DFT results

cubic cesium lead fluoride, (001)-plane biaxial strain: -1.5% | PBEsol | average volume per atom 22 Å3/atom [measured: unstrained CsPbF3 (Pm-3m): volume = 21.77 Å³/atom (diffraction)]
La₂BiAlO₆ [P4/mmm] | LDA (remark: doubtful: it includes the strain energy of another functional's geometry) | formation energy per atom -2.5 eV/atom
wurtzite magnesium oxide [P6₃mc] | PET-OMAD-S (machine-learned potential) | elastic stiffness coefficient c44 58.50 GPa | Hill-averaged Poisson ratio 0.339 | polycrystalline longitudinal sound velocity 7.778 km/s | v_t (polycrystal) 3.840 km/s | elastic Debye temperature θ_D 562.1 K [measured: MgO (cubic, Fm-3m): Debye temperature = 950 K (single crystal); MgO (periclase, Fm-3m): longitudinal speed of sound = 9.692 km/s (single crystal, 298 K, isotropic average from single-crystal data); MgO (rock salt, Fm-3m): Poisson's ratio = 0.18 (293 K), transverse speed of sound = 6.049 km/s (300 K, Hill average of single-crystal elastic constants, ultrasonic pulse)]
LaAlSe₃ [I4̄m2] | PBEsol | a 4.121 Å | lattice parameter c 17.11 Å | volumetric mass density 4.603 g/cm3 | average distance from each atom to its closest neighbor 2.632 Å
hexagonal mercuric oxide | PBE+D3(BJ) | formation energy per atom -0.3 eV/atom [measured: formation enthalpy = -21.4 kcal/mol (hexagonal, 298 K)]
Co₃Fe [Pm3̄m] | r2SCAN | magnetization M 2.0 μB/atom
In₂PAs [P4̄m2] | GFN1-xTB (tight binding) | modulus of rigidity (Hill average) 18.89 GPa | polycrystalline Young's modulus (Hill) 51.31 GPa | elastic stiffness coefficient c11 90.82 GPa | elastic stiffness coefficient c12 39.19 GPa | elastic stiffness coefficient c13 51.43 GPa | elastic stiffness coefficient c33 77.10 GPa
WHfS4 [P-6m2], -0.8% biaxial strain in the (0001) plane | rev-vdW-DF2 | average volume per atom 19 Å3/atom
H₂CoSeO₅ [C2/c], -3% (001) biaxial strain, out-of-plane dimension fixed | PBE | largest single-site spin moment (m_max) 2.588 μ_B | strain energy 10.90 meV per atom | mean in-plane normal stress in the tension-positive convention -5.085 GPa
InGaAlN3 [P3m1] | LDA (remark: doubtful: it includes the strain energy of another functional's geometry) | formation energy per atom -0.5 eV/atom
tungsten disulfide, 2D sheet, both in-plane lattice constants changed by +1% | WC | strain energy 3.181 meV per atom | mean in-plane stress (σ_xx + σ_yy)/2 (negative in compression) 1.771 N/m
ZrTaTi₂Si₄ [Fmmm] | PBEsol | density of states N(E) averaged over approximately E_F ± 0.4 eV 0.561 states/eV per atom | ΔE relative to the Pmmm configuration 8.422 meV per atom